Simulation summary

PET-MAD-S 1.6 (machine-learned potential) run on Cd2SSe2Zn (P3m1, no. 156) finished: formation energy = -0.64 eV/atom
PBEsol+D3 run on MgTe (Cm, no. 8) finished: theoretical band gap = 2.34 eV [experiment: MgTe (F-43m): band gap 3.5 eV (quoted in the Experimental column of Table 1)]
DFT-r2SCAN run on Ba4C3F (Pm-3m) finished: theoretical band gap = 0.00 eV
SevenNet-0 (machine-learned potential) run on Hf2NSe (P6_3/mmc, no. 194) finished: formation energy = -1.48 eV/atom
rev-vdW-DF2 run on Ni3Ta (Pm-3m, no. 221) finished: density of states within about 0.2 eV of the Fermi level = 2.052 states/eV per atom, mean Fermi velocity = 1.347 10⁵ m/s
vdW-DF3-opt2 run on B2GaP2Sb (P3m1, no. 156) finished: volume = 16.7 Å³/atom
DFT-PBEsol run on Li2O4Rb2Si (C2/m, no. 12) finished: bulk modulus = 75 GPa
PET-OMat-S (machine-learned potential) run on BeGeSb2 (I-42d) finished: shear modulus (Hill average) = 32.85 GPa, Young's modulus (Hill average) = 81.39 GPa, elastic constant C11 = 82.63 GPa, elastic constant C12 = 38.49 GPa, elastic constant C13 = 35.40 GPa, elastic constant C33 = 83.68 GPa
DFT-PBEsol run on Be2STe3Zn2 (P-4m2, no. 115) finished: volume = 22.7 Å³/atom
DFT-r2SCAN run on Pd5Zn (Cmmm, no. 65) finished: lowest optical phonon at the zone centre (negative if imaginary) = 114.9 cm⁻¹
DFT-HSE06 run on AlCu (Cmme, no. 67) finished: volume = 13.6 Å³/atom [experiment: AlCu (C2/m): volume 14.03 Å³/atom (diffraction)]
HISS run on GeO8SiTi2 (I-4m2, no. 119), in the Hf2SiGeO8 lattice finished: theoretical smallest direct gap = 4.659 eV